| Crystal | Space group | System | measured | Theory | Result |
|---|---|---|---|---|---|
| Sc2CO | R3m | - | - | PBE | lowest ω_opt(Γ) (< 0 if imaginary) 134.1 cm⁻¹ |
| GaAlSb₂ | Cm | - | - | PET-OMAD-S (machine-learned potential) | V/N 28.8 Å3/atom |
| LaAgSb2 | P4/nmm | - | - | PBE | formation energy per atom -0.73 eV/atom |
| CoNi₆Cu | P4/mmm | +1.6% [001] uniaxial strain, lateral dimensions fixed | - | PBEsol | electronic DOS in a window of about ±0.2 eV centered on the Fermi energy 1.189 states/eV per atom; DOS spin polarization near E_F -71.98 %; maximum spin magnetic moment on a single atom 1.845 μB; energy relative to the unstrained structure 2.053 meV/atom |
| MnPtGa | P6₃/mmc | +0.5% [1-100] uniaxial strain | unstrained MnPtGa (P63/mmc): a = 4.334, c = 5.583 Å (single crystal, 300 K, single-crystal X-ray diffraction) | PBEsol | lattice parameter a 4.308 Å; cell length c 5.330 Å; density ρ 12.44 g/cm^3; nearest-neighbor distance averaged over all atoms 2.542 Å; shortest center-to-vertex distance in the Mn coordination polyhedron 2.665 Å; maximum first-shell bond length around manganese 2.834 Å |
| LiYCo2F8 | I422 | - | - | PBE+U | V/N 12.0 Å3/atom |
| Sc2Ga | P63/mmc | - | - | PET-MAD-S 1.6 (machine-learned potential) | bulk modulus K 77 GPa |
| LiNa2CuSe2 | P-6m2 | - | - | PBEsol | lowest ω_opt(Γ) (< 0 if imaginary) 62.48 cm⁻¹ |
| SnSiC₂ | P3m1 | - | - | PET-MAD-S 1.6 (machine-learned potential) | V/N 13.2 Å3/atom |
| LiAgF₂ | R-3m | -3% [1-100] uniaxial strain, lateral dimensions fixed | - | PBE0@PBE | calculated E_g 3.89 eV |
| YScTa₂O₈ | P2 | (001)-plane biaxial strain: +0.8% | - | PBEsol | lattice parameter a 5.001 Å; b-axis length 5.696 Å; cell length c 5.146 Å; density ρ 7.077 g/cm^3; nearest-neighbor distance averaged over all atoms 1.968 Å; shortest center-to-vertex distance in the Ta coordination polyhedron 1.894 Å |
| TiNiSi₄ | P4/mmm | - | - | MACE-MPA-0 (machine-learned potential) | V/N 14.9 Å3/atom |